formula  symmetry  system  functional  result  experiment
trigonal Nb3ZrBi2P2  P3m1  -  HSE06  theoretical band gap 0.00 eV  -
tetragonal TiV3Co8  P-4m2  -  PBEsol  energy of formation -0.10 eV/atom  -
orthorhombic elemental phosphorus  Fmmm  under an applied pressure of 3 GPa  r2SCAN+D3(BJ)  volume 13.9 Å³/atom  P (Cmce) at ambient pressure: volume = 19.03 Å³/atom (293 K, diffraction)
trigonal Pb3Sn3S2Se4  P-3m1  -  PET-OMat-S (machine-learned potential)  shear modulus (Hill average) 23.71 GPa; Young's modulus (Hill average) 60.98 GPa; elastic constant C11 77.26 GPa; elastic constant C12 25.71 GPa; elastic constant C13 39.04 GPa; elastic constant C33 65.98 GPa  -
trigonal Sr2CoZnO2Se2  P3m1  -  HSE06  theoretical band gap 2.72 eV  -
cubic In2MnZnF6  Fm-3m  -3% [110] uniaxial strain  PBEsol  largest spin moment on one atom 4.521 μB; magnetocrystalline anisotropy (positive for an easy axis) 0.000 meV/atom; magnetocrystalline anisotropy per volume (positive for an easy axis) -0.003 MJ/m³; orbital moment of the most magnetic element 0.000 μB; energy relative to the unstrained cell 2.907 meV/atom; uniaxial stress, positive in tension -1.966 GPa  -
Sn2SeTe  -  isolated sheet, +1.2% equibiaxial in-plane strain  HSE12  theoretical band gap 1.10 eV  -
cubic Fe8Co4SiGe3  P-43m  -  SevenNet-l3i5 (machine-learned potential)  energy of formation -0.24 eV/atom  -
CrMnAl  I4mm  -  WC  density of states within about 0.2 eV of the Fermi level 0.512 states/eV per atom; mean Fermi velocity 3.246 10⁵ m/s  -
tetragonal AuCu2S2  I4/mmm  lattice fixed to that of AuAg2S2  vdW-DF  theoretical band gap 0.00 eV  -
rhombohedral AuVF6  R-3  -  HSE12  theoretical band gap 2.42 eV  -
NaGdO2  R-3m  -  SCAN0  largest spin moment on one atom 6.873 μB  -